When Fe_{Co} (9-fold site) in Y₆Co₂Zn (No. 71) (1/8 substitution) is calculated with r²SCAN (remark: doubtful), the a-axis length is 9.333 angstrom, the cell parameter along the b axis is 9.654 angstrom, the unit-cell parameter c is 9.936 angstrom, the mean separation between the doped site and its nearest neighbour (NN) is 2.152 angstrom and the per-atom volume change ΔV/V0 is 2.148 %.
We ran PBEsol on Ag8Cu (P-31m) and found that its single-crystal elastic constant C33 is 196.3 GPa, its single-crystal elastic constant C44 is 29.59 GPa, its Poisson's ratio νH in the Hill approximation is 0.377, its vL (polycrystal) is 3.959 km s⁻¹, its polycrystalline shear wave velocity is 1.759 km s⁻¹ and its Debye temperature derived from elastic moduli is 233.9 K.
We ran LDA on As_{Bi} (site 1 of 3) in La₆SbBi₅ (No. 12) (1/15 substitution) (remark: doubtful: it includes the strain energy of another functional's geometry) and found that its substitution energy is -0.6 eV.
When a neutral Rh vacancy (next to 7 Ga, 6 Rh and 1 Sc) in ScRh6Ga5 (C2/m) (36-atom cell) is calculated with PBEsol, the DOS within ~0.4 eV of EF is 0.326 states/eV per atom.
We ran r²SCAN on Al_{Fe} (site 3 of 3) in Fe₃Co₅Pd₂ (No. 156) (16.7% Al-doped) and found that its a-axis length is 2.634 angstrom, its unit-cell parameter c is 20.38 angstrom, its average distance from the dopant site to its 12 nearest neighbors is 2.596 angstrom and its per-atom volume change ΔV/V0 is 0.786 %.
We ran r²SCAN on AgAuSn₂ (No. 58) and found that its mean atomic volume is 23 Å3/atom.
We ran EV93 on Rh₅Ge₂Si (No. 55) and found that its DOS within ~0.4 eV of EF is 0.512 states/eV per atom.
When Ni₅Si (No. 59) is calculated with PBEsol, the vL (polycrystal) is 6.396 km s⁻¹, the polycrystalline shear wave velocity is 3.138 km s⁻¹ and the Debye temperature derived from elastic moduli is 481.4 K.
We ran rMS-RPBEl on Pd_{Al} in Cr3Si-type Mo₃Al (1/8 substitution) (remark: doubtful: it includes the strain energy of another functional's geometry) and found that its substitution energy is 1.4 eV.
When Cs₂ScInO₄ (No. 10) is calculated with HSE06, the theoretical E_gap is 4.0 eV.
When Li₂ZnSiS₄(100) surface (No. 82) (slab thickness = 5.5 Å) is calculated with HSE06, the electron affinity (EA) is 2.6 eV.
We ran HSE06 on perovskite SrSnO₃(001) surface (No. 62) (slab thickness = 8.6 Å) and found that its VBM depth below vacuum is 6.9 eV. As measured, SrSnO3 (Pnma) has an ionisation energy of 8.024 eV (film, 11 nm, in situ UPS).
When Sb_{Fe} in α-Fe (1/32 substitution) is calculated with TM (remark: doubtful: it includes the strain energy of another functional's geometry), the substitution energy is -0.1 eV.
When Y2Lu2S3O4 (Amm2) is calculated with WC (remark: doubtful: it includes the strain energy of another functional's geometry), the E_form is -3.1 eV per atom.
When a neutral Br vacancy (next to 1 Cd and 2 Sn) in Cd2SnBr6 (C2/m) (36-atom cell, from the pure elements) is calculated with rVV10, the energy of formation is 2.8 eV.
We ran HSE12s on a sheet of ScInSnF6 (P3) (1 layer) and found that its theoretical E_gap is 4.8 eV.
When neutral Zr_{Pd} (site 4 of 4) in Zr₂Pd₉Ge (No. 123) (24 atoms/cell) is calculated with r²SCAN, the average nearest-neighbor outward relaxation at the defect site is 0.065 angstrom and the maximum displacement of a host atom from its unrelaxed position is 0.197 angstrom.
When Sc2CuGa2 (C2/m) is calculated with MVS, the DOS within ~0.4 eV of EF is 0.528 states/eV per atom.
We ran HSE06 on Sc₄HfN₄(101̄1) surface (No. 166) (slab thickness = 8.2 Å) and found that its theoretical E_gap is 0.0 eV.
We ran HSE06 on neutral V_{In} in Rh₆In₃B₂Sn₂ (No. 189) (26-atom supercell, elemental reference states) (remark: doubtful: it includes the strain energy of another functional's geometry) and found that its energy of formation is 3.0 eV.
We ran MACE-MPA-0+D3(BJ) (machine-learned potential) on neutral Ti_{Mg} in MgAg₂TiSe₄ (No. 82) (32-atom supercell, elemental reference states) and found that its energy of formation is 0.7 eV.
When the (100) surface of BaNi3P2 (C2/m) (6.6 Å film) is calculated with MS-B86bl, the DOS within ~0.2 eV of EF is 0.606 states/eV per atom.
We ran BEEF-vdW on Rb₂YScS₄(112̄0) surface (No. 164) (slab thickness = 7.8 Å) and found that its electron affinity (EA) is 2.4 eV.
When a (010)-oriented film of CrPt₅ (about 12 Å thick, with gold in place of the outermost platinum) is calculated with PBEsol, the DOS within ~0.2 eV of EF is 0.918 states/eV per atom, the spin polarisation in the vicinity of the Fermi level is 52.71 % and the maximum local spin moment is 2.986 μ_B.